DFT results

Within HSE12s, Fe5As (010) [Cmmm, orthorhombic] (slab thickness = 11.8 Å) is found to have a computed band gap of 0.00 eV. In the lab, bulk TaPt (phase not stated) shows a band gap of 0 eV (a metal, no gap). TaPt (110) [Pmma, orthorhombic] (slab thickness = 9.5 Å) was studied in PBEsol, where its computed band gap equals 0.00 eV. Measurements on GaAl2N3 (alloy, P63mc) find a band gap of 4.87 eV (film, optical transmittance and reflectance). Within EV93, GaAl2N3 (10-10) [P31m, trigonal] (slab thickness = 4.7 Å) is found to have a computed band gap of 1.85 eV. Sr3MnN3 (0001) [P63/m, hexagonal] (slab thickness = 10.4 Å) was studied in PBEsol, where its computed band gap equals 0.00 eV.